Simulation summary

triclinic rubidium lead chromium chloride Rb₂PbCrCl₆ in P1̄ was studied in r2SCAN+rVV10, where its atomic volume equals 28 A^3/atom.
Within r2SCAN+rVV10, orthorhombic lithium beryllium nitride LiBeN in Pmn2₁ is found to have an atomic volume of 8 A^3/atom. Measurements on LiBeN (P21/c) find a volume of 8.58 Å³/atom (diffraction).
Within r2SCAN meta-GGA, trigonal scandium cobalt nickel antimonide Sc₃CoNi₂Sb₃ in P3m1 is found to have an atomic volume of 19 A^3/atom.
tetragonal lithium orthotantalate (Li₃TaO₄) in I4̄2m was studied in HSE06 hybrid DFT, where its atomic volume equals 11 A^3/atom. In experiments on Li3TaO4 (C2/c), the volume is 9.43 Å³/atom (293 K, diffraction).
rhombohedral cesium erbium fluoride Cs₃Er₂F₉ in R3m was studied in r2SCAN meta-GGA, where its atomic volume equals 21 A^3/atom.
tetragonal copper gold tantalum selenide CuAu₂TaSe₄ in P4̄2m was studied in r2SCAN+D4, where its atomic volume equals 26 A^3/atom.
hexagonal calcium cobalt oxide CaCo₂O₄ in P6̄ was studied in r2SCAN+U, where its atomic volume equals 9 A^3/atom.
hexagonal rubidium holmium fluoride RbHoF₄ in P6/mmm was studied in r2SCAN+rVV10, where its atomic volume equals 18 A^3/atom.